{"formula": "Ti2Al3", "sg": "C2/m", "xc": "MS-PBEl", "volume [Å³ per atom]": 16.4}
{"formula": "Na2AgCl3", "sg": "Immm", "case": "-2% biaxial strain in the (001) plane", "xc": "PET-OMat-S+D3(BJ) (machine-learned potential)", "remark": "without LO-TO splitting", "highest zone-center phonon frequency [cm⁻¹]": 234}
{"formula": "Sr2GaNbO6", "sg": "I4/m", "xc": "MACE-MPA-0+D3(BJ) (machine-learned potential)", "remark": "without LO-TO splitting", "highest zone-center phonon frequency [cm⁻¹]": 786}
{"formula": "ordered Ta0.5Nb0.5CoGe", "sg": "P-4m2", "xc": "hybrid DFT (HSE06)", "remark": "doubtful: it includes the strain energy of another functional's geometry", "energy of mixing from NbCoGe and TaCoGe in the F-43m structure [meV/atom]": -0.520}
{"formula": "NbV2Rh3", "sg": "P4/mmm", "xc": "hybrid DFT (HSE06)", "remark": "doubtful: it includes the strain energy of another functional's geometry", "formation energy [eV per atom]": -0.48}
{"formula": "NiAu", "sg": "P4/nmm", "case": "at 8 GPa", "xc": "DFT-PBEsol", "volume [Å³ per atom]": 13.2}
{"formula": "potassium metaaluminate (KAlO2)", "sg": "Pna2_1", "xc": "hybrid DFT (HSE06)", "volume [Å³ per atom]": 14.6, "experiment": "KAlO2 (Pbca): volume = 14.35 Å³/atom (300 K, diffraction)"}
{"formula": "NbMo2AlC2", "sg": "P6_3/mmc", "xc": "SevenNet-0 (machine-learned potential)", "formation energy [eV per atom]": -0.35}
{"formula": "silver aluminum ditelluride (AgAlTe2)", "sg": "Pmn2_1", "case": "+1.6% biaxial strain in the (100) plane", "xc": "PET-OMat-S (machine-learned potential)", "remark": "without LO-TO splitting", "highest zone-center phonon frequency [cm⁻¹]": 330}
{"formula": "RbCaSbCl6", "sg": "P312", "xc": "hybrid DFT (HSE06)", "remark": "without LO-TO splitting", "highest zone-center phonon frequency [cm⁻¹]": 251}
{"formula": "FeIr2Cd3", "sg": "P4/mmm", "xc": "MACE-MPA-0 (machine-learned potential)", "remark": "not the ground state", "lowest optical phonon at the zone centre (negative if imaginary) [cm⁻¹]": 72.60}
{"formula": "Cd3Sn2S3Se2", "sg": "R3m", "case": "at 2 GPa", "xc": "revPBE0", "volume [Å³ per atom]": 22.8}
{"formula": "ordered Ca3Mg0.5Cd1.5In", "sg": "I4mm", "xc": "DFT (r2SCAN)", "lowest optical phonon at the zone centre (negative if imaginary) [cm⁻¹]": 31.52}
{"formula": "BeZn2S3", "sg": "Imm2", "xc": "DFT (r2SCAN)", "volume [Å³ per atom]": 17.7}
{"formula": "Ba2BO3Br", "sg": "P-3m1", "xc": "DFT-PBEsol", "elastic constant C33 [GPa]": 63.39, "elastic constant C44 [GPa]": 14.05, "Poisson's ratio (Hill average)": 0.308, "longitudinal speed of sound in a polycrystal [km/s]": 4.012, "transverse speed of sound in a polycrystal [km/s]": 2.112, "elastic Debye temperature [K]": 257.8}
{"formula": "ordered ZnS0.75Se0.25", "sg": "P-4m2", "case": "at 4 GPa", "xc": "hybrid DFT (HSE06)", "volume [Å³ per atom]": 19.7}
{"formula": "Cd4Zn2Se2Te3S", "sg": "P1", "case": "+2% biaxial strain in the (100) plane", "xc": "MACE-MPA-0 (machine-learned potential)", "energy relative to the unstrained cell [meV/atom]": 5.822, "mean in-plane stress, positive in tension [GPa]": 1.506}
{"formula": "CdHg5Se2Te4", "sg": "C2", "xc": "PBE0", "remark": "doubtful: it includes the strain energy of another functional's geometry", "energy of mixing from Hg3SeTe2 and Cd3SeTe2 in the I-4m2 structure [meV/atom]": 2.136}
{"formula": "Ca2In4SO7", "sg": "R3m", "xc": "DFT-PBEsol", "mean electronic relative permittivity": 4.570, "long-wavelength refractive index (mean over directions)": 2.138}
{"formula": "AgNiP", "sg": "F-43m", "xc": "WC", "density of states within about 0.2 eV of the Fermi level [states/eV per atom]": 0.649, "mean Fermi velocity [10⁵ m/s]": 5.956}
{"formula": "BaCdOPo", "sg": "P6_3mc", "xc": "DFT (r2SCAN)", "remark": "doubtful: two programs disagree under PBEsol", "mean electronic relative permittivity": 6.439, "long-wavelength refractive index (mean over directions)": 2.538}
{"formula": "TiMn2Ga", "sg": "Fm-3m", "case": "+2.4% biaxial strain in the (001) plane, other dimensions held", "xc": "MACE-MPA-0 (machine-learned potential)", "remark": "without LO-TO splitting", "highest zone-center phonon frequency [cm⁻¹]": 228}
{"formula": "BaPbCdO2Br2", "sg": "Cm", "xc": "r2SCAN+rVV10", "formation energy [eV per atom]": -1.90}
{"formula": "KY2NbO6", "sg": "R3", "xc": "DFT (r2SCAN)", "static dielectric constant": 14.6}